First-principles data

When a neutral Cu vacancy in ZrCuSiAs (P4/nmm) (32-atom cell) is calculated with DFT (LDA), the electronic density of states near the Fermi level (within about 0.4 eV) is 0.199 states/eV per atom.
We ran DFT-PBEsol on Mo at the Re position in TiReSi (P31m) (1 in 9) and found that its electronic density of states near the Fermi level (within about 0.4 eV) is 0.348 states/eV per atom.
When Ag3CuAu2In2 (Pmm2) is calculated with DFT-PBEsol, the electronic density of states near the Fermi level (within about 0.4 eV) is 0.270 states/eV per atom and the ΔH$_{mix}$ relative to Ag$_3$Cu$_3$In$_2$ (Pmm2) and Ag$_3$Au$_3$In$_2$ (Pmm2) is -16.59 meV atom⁻¹.
We ran DFT-PBEsol on Cu substituting for Au in CoAuSi2 (Pmn21) (25% Cu) (remark: doubtful: the average over energy may be far from the value at the Fermi level itself, and can even change the other way) and found that its electronic density of states near the Fermi level (within about 0.4 eV) is 0.321 states/eV per atom.
We ran DFT-PBE on W at the Sc position (site 3 of 3) in Sc$_6$InAlC$_2$ (P4/mmm) (1 in 18) (remark: doubtful: the average over energy may be far from the value at the Fermi level itself, and can even change the other way) and found that its electronic density of states near the Fermi level (within about 0.4 eV) is 0.366 states/eV per atom.
We ran DFT-PBEsol on Pb at the Sb position in anti-Th3P4-type La$_4$Sb$_3$ (8.33% Pb) and found that its electronic density of states near the Fermi level (within about 0.4 eV) is 0.899 states/eV per atom.
We ran DFT-PBE on Ta$_4$W$_2$CN$_5$ (Pm) and found that its electronic density of states near the Fermi level (within about 0.4 eV) is 0.270 states/eV per atom.
When I at the S position in NbWS$_2$Se$_2$ (P$\bar{6}$m2) (1 in 8) is calculated with DFT-PBEsol, the electronic density of states near the Fermi level (within about 0.4 eV) is 0.407 states/eV per atom.
When CoIr$_3$Si$_4$ (Pm) is calculated with rSCAN, the electronic density of states near the Fermi level (within about 0.4 eV) is 0.328 states/eV per atom.
We ran DFT-PBE on Ta at the vanadium position in C15 ZrV$_2$ (Fd$\bar{3}$m) (6.25% Ta) and found that its electronic density of states near the Fermi level (within about 0.4 eV) is 1.778 states/eV per atom.
We ran DFT (r2SCAN) on a neutral Au vacancy in YAuSn (P63mc) (36-atom cell) and found that its electronic density of states near the Fermi level (within about 0.4 eV) is 0.152 states/eV per atom.
We ran optB88-vdW on SnSi2Ge3 (P3m1) and found that its electronic density of states near the Fermi level (within about 0.4 eV) is 0.051 states/eV per atom.
When MoGeSi (I4mm) is calculated with DFT-PBE, the electronic density of states near the Fermi level (within about 0.4 eV) is 0.177 states/eV per atom.
When a neutral Si vacancy (site 3 of 4) in GeSi$_4$C$_4$Sn (P3m1) (30-atom cell) is calculated with GFN1-xTB (tight binding), the electronic density of states near the Fermi level (within about 0.4 eV) is 0.275 states/eV per atom.
We ran DFT-PBE on a neutral Zn vacancy (11-fold site) in Cu5Zn8 (I-43m) (26-atom cell) (remark: doubtful: the average over energy may be far from the value at the Fermi level itself, and can even change the other way) and found that its electronic density of states near the Fermi level (within about 0.4 eV) is 0.267 states/eV per atom.
We ran r2SCAN+rVV10 on Hf at the Zr position in Zr$_2$CN (R$\bar{3}$m) (25% Hf) and found that its electronic density of states near the Fermi level (within about 0.4 eV) is 0.233 states/eV per atom.
We ran LAK on a neutral Zr vacancy (site 1 of 3) in Hf$_2$Zr$_3$CN$_4$ (Cm) (30-atom cell) and found that its electronic density of states near the Fermi level (within about 0.4 eV) is 0.246 states/eV per atom.
We ran DFT-PBE on Pt at the Ni position in CsCl-type NiAl (1 in 16) and found that its electronic density of states near the Fermi level (within about 0.4 eV) is 0.432 states/eV per atom.
When P substituting for Te in MnNiSeTe (P3m1) (16.7% P) is calculated with DFT-PBE, the electronic density of states near the Fermi level (within about 0.4 eV) is 0.602 states/eV per atom, the spin polarization P close to the Fermi level is 14.27 %, the total magnetization of the cell is 18.71 μ_B and the maximum site-projected spin moment is 3.475 μ_B.
We ran DFT (LDA) on a neutral W vacancy in WMoC$_2$ (Pmm2) (32-atom cell) and found that its electronic density of states near the Fermi level (within about 0.4 eV) is 0.311 states/eV per atom.
We ran DFT-PBE on Al and found that its electronic density of states near the Fermi level (within about 0.4 eV) is 0.423 states/eV per atom, its Drude plasma energy ħω_p averaged over directions is 12.47 eV and its direction-averaged ρλ is 5.026 10⁻¹⁶ Ω m². In the lab, it shows a plasma energy of 14.98 eV and a product of resistivity and mean free path of 7.6 10⁻¹⁶ Ω m² (single crystal, by Fuchs' model, residual resistivity against thickness).
We ran DFT-PBE on a neutral C vacancy in CrNbC2 (R-3m) (28-atom cell) and found that its electronic density of states near the Fermi level (within about 0.4 eV) is 0.572 states/eV per atom, its spin polarization P close to the Fermi level is 31.70 %, its total magnetization of the cell is 10.33 μ_B and its maximum site-projected spin moment is 1.778 μ_B.
We ran PBE+D3(BJ) on TaWS4 (Cm) and found that its electronic density of states near the Fermi level (within about 0.4 eV) is 0.322 states/eV per atom.
When neutral antisite S on the Nb sublattice in NbMoS$_4$ (P$\bar{6}$m2) (24-atom cell) is calculated with GFN1-xTB (tight binding), the electronic density of states near the Fermi level (within about 0.4 eV) is 0.338 states/eV per atom.
When Si at the As position (next to 6 Hf and 3 Ru) in Hf$_2$Ru$_2$AsP (P$\bar{6}$) (1 in 6) is calculated with DFT-PBE, the electronic density of states near the Fermi level (within about 0.4 eV) is 0.469 states/eV per atom.
We ran DFT (LDA) on a neutral Se vacancy in Zr$_2$SeTe$_3$ (P3m1) (24-atom cell) and found that its electronic density of states near the Fermi level (within about 0.4 eV) is 0.446 states/eV per atom.
When PdAu$_2$In$_3$ (Cmmm) is calculated with DFT (r2SCAN), the electronic density of states near the Fermi level (within about 0.4 eV) is 0.347 states/eV per atom.
We ran DFT-PBE on neutral antisite Ti on the Nb sublattice in TiNbSi$_4$ (F222) (36-atom cell) and found that its electronic density of states near the Fermi level (within about 0.4 eV) is 0.277 states/eV per atom.
We ran DFT (r2SCAN) on neutral antisite Al on the Ti sublattice (site 1 of 2) in Ti$_2$TaRuAl$_8$ (Amm2) (36-atom cell) and found that its electronic density of states near the Fermi level (within about 0.4 eV) is 0.486 states/eV per atom.
When a neutral N vacancy (site 1 of 2) in Ti4CN3 (R-3m) (32-atom cell) is calculated with optB88-vdW, the electronic density of states near the Fermi level (within about 0.4 eV) is 0.364 states/eV per atom.
We ran DFT (r2SCAN) on W$_2$B (I4/mcm) and found that its electronic density of states near the Fermi level (within about 0.4 eV) is 0.502 states/eV per atom.
We ran PBE+rVV10L on Cd$_2$SSe (R$\bar{3}$m) and found that its electronic density of states near the Fermi level (within about 0.4 eV) is 0.119 states/eV per atom.